Computed values

Calculations on the (110) face of Ga₂GeSe (I4̄2d) with RPBE (remark: relaxed again to a volume 10% larger than its try's) yield a RPBE ΔE_ads(*H) of 0.31 eV. Calculations on Tm2SnTe (I41/amd) with r2SCAN meta-GGA (remark: 4f moments left out) yield a net spin moment of 0.0 Bohr magnetons per atom. With r2SCAN meta-GGA, we obtain for Nd₂Nb₃Si₄ (Pnma) (remark: 4f levels left out) a calculated band gap of 0.0 eV. With r2SCAN meta-GGA, we obtain for NbPd6Ag (P4/mmm) an E_f of -0.3 eV per atom. With r2SCAN meta-GGA, we obtain for Fe₉Co₇ (Pm3̄m) an atomic volume of 11 A^3/atom. With r2SCAN meta-GGA, we obtain for an oxygen interstitial defect (Oᵢ) in CoSi₄ (I4/mmm) a lattice volume expansion due to a single oxygen interstitial of 15.6 Å^3 and a change in total magnetization of the cell upon insertion of one O atom of 0.00 Bohr magnetons. Calculations on Zn₃Ni₃₆MnO₄₀ (P1̄) with HSE06 hybrid DFT (remark: the magnetic order is undecided) yield a maximum on-site magnetic moment of 4.19 Bohr magnetons, a saturation magnetization of 0.05 T and an E(lowest non-FM order) − E(FM) of -95 meV per magnetic atom. Calculations on AlSn₇O₁₆ (Immm) with r2SCANh yield an atomic volume of 12 A^3/atom. With HSE06 hybrid DFT, we obtain for Cu₈Ti₁₅NbO₄₀ (P1) a calculated band gap of 1.4 eV. With r2SCAN meta-GGA, we obtain for TaNi (Cmcm) an atomic volume of 14 A^3/atom. With r2SCAN meta-GGA, we obtain for Heusler Pd₂MnSb a shear modulus of elasticity of 18 GPa and an E of 52 GPa. Calculations on a phosphorus interstitial defect (Pᵢ) in PbZr₂O₂ (I4/mmm) with r2SCAN meta-GGA yield a lattice volume expansion due to a single phosphorus interstitial of 29.3 Å^3 and a change in total magnetization of the cell upon insertion of one P atom of 1.38 Bohr magnetons. Calculations on 2H-AuAlO2 (P63/mmc) with r2SCAN meta-GGA yield an electron density-of-states effective mass of 0.73 mₑ, a hole density-of-states effective mass of 5.65 mₑ, a minimum interband spacing to the next-higher band over near-edge electron states of 1.45 eV, an effective electron mass mn* in the direction of lowest mass of 0.29 mₑ, an electron effective mass in the heaviest direction of 1.23 mₑ and an energy of the lowest opposite-spin conduction state above the conduction band minimum of 0.00 eV. With r2SCAN meta-GGA, we obtain for the (101) face of InBF₄ (Pnma) (remark: perhaps lowered by a distortion) a surface energy γ of 0.1 J/m2. With r2SCAN (on a learned potential's structures, which DFT didn't relax again where its forces were small, with any size correction from that potential's own relaxations), we obtain for InRuO₄ (P2₁/c) (remark: here with no correction for the supercell's size) an activation barrier for oxygen vacancy migration in three dimensions of 1.75 eV. With DFT (PBEsol), we obtain for the (023) face of Nb₄GaC₂ (Cmcm) a work function of 3.8 eV. Calculations on Cu₃SbTe₄ (I4̄2m) with r2SCAN+rVV10 yield a bulk modulus of 57 GPa. With HSE06 hybrid DFT, we obtain for Nd₂SiP (Cmcm) an E_f of -1.3 eV per atom. Calculations on the (001) face of U₂NiC₃ (Pnma) with RPBE (remark: on (001), next to Ni and U) yield a RPBE energy of H₂ fragments coadsorbed on neighboring sites of -0.74 eV. With HSE06 hybrid DFT, we obtain for Al₁₀Sn₂O₁₉ (Cmc2₁) a calculated band gap of 3.5 eV. With G₀W₀@r2SCAN, we obtain for Mg₂SnGeN₄ (Pmn2₁) (start: r²SCAN) a minimum direct band gap Eg (G0W0 on r2SCAN) of 3.08 eV and a r2SCAN-based G0W0 direct–fundamental gap difference of 0.00 eV. With r2SCAN+rVV10, we obtain for interstitial Na in Zn5Te4Se (P3m1) a lattice volume expansion due to a single sodium interstitial of 22.7 Å^3 and a change in total magnetization of the cell upon insertion of one Na atom of 0.00 Bohr magnetons. With r2SCAN meta-GGA, we obtain for Ti4CO5 (C2) a volumetric mass density of 4.47 g cm⁻³, an E_compound − E_competing phases of 140 meV atom⁻¹, an energy of cohesion of 6.71 eV per atom and a DOS at EF of 0.39 per eV per atom. As measured, KTaO3 (Pm-3m) has a band gap of 3.55 eV (295 K, spectroscopic ellipsometry). Calculations on cubic KTaO₃ with HSE06 hybrid DFT yield a calculated band gap of 3.6 eV. Calculations on Sc₁₀Sn₃Te₃ (P6̄2m) with r2SCAN meta-GGA yield an E_f of -0.9 eV per atom. With r2SCAN meta-GGA, we obtain for Mg₃₆FeIr₁₇ (P4/mmm) (remark: the magnetic order is undecided) a net spin moment of 0.0 Bohr magnetons per atom. With r2SCAN meta-GGA, we obtain for YSb₃Te₆ (R3m) a volumetric mass density of 5.90 g cm⁻³, an E_compound − E_competing phases of 15 meV atom⁻¹ and an energy of cohesion of 3.04 eV per atom. Calculations on BaPt2S3 (P41212) with HSE06 hybrid DFT yield a calculated band gap of 2.1 eV. Calculations on the (21̄1̄3) face of Zr₄O (R3̄) with r2SCAN+rVV10 yield a work function of 3.7 eV. Calculations on the (110) face of chalcopyrite MgGeAs₂ with r2SCAN+rVV10 yield a semilocal EA of 3.95 eV and a semi-local DFT ionization potential (IP) of 5.21 eV. Calculations on CuZn₃InS₅ (C222₁) with r2SCAN meta-GGA yield a volumetric mass density of 4.40 g cm⁻³, an E_compound − E_competing phases of 3 meV atom⁻¹ and an energy of cohesion of 3.38 eV per atom. With r2SCAN+rVV10, we obtain for the (101) face of SnIr₂O₆ (C2/m) a surface energy γ of 1.9 J/m2.